Ga₂Al₃InP₄As₂ (space group Cm, No. 8)
functional: PBEsol
calculated band gap: 1.37 eV

CdI2-type hafnium(IV) sulfide, 2D sheet, 4 monolayers
functional: HSE06@PBE
calculated band gap: 1.98 eV
experiment: bulk HfS2 (1T layered, P-3m1): band gap = 2.0 eV

rock-salt rubidium fluoride (space group Fm-3m, No. 225)
functional: r²SCAN
calculated band gap: 6.42 eV
experiment: band gap = 10.3 eV (rock salt, mostly low-temperature values)

In5GaSe3Te2S, sheet
functional: HSE06@PBE
calculated band gap: 2.42 eV

(10-10) O1-lithium titanium disulfide surface, 8.8 Å thick film
functional: PBEsol
calculated band gap: 0.00 eV

(001) beta-tin elemental silicon surface (space group I4₁/amd, No. 141), 6.6 Å thick film
functional: PBEsol
calculated band gap: 0.00 eV
experiment: bulk Si (diamond, Fd-3m): band gap = 1.14 eV (298 K)

ZrTi3O8 (space group Immm)
functional: HSEsol
calculated band gap: 3.42 eV

Sb₄Te₅Se, 2D sheet
functional: HSE06@PBE
calculated band gap: 1.21 eV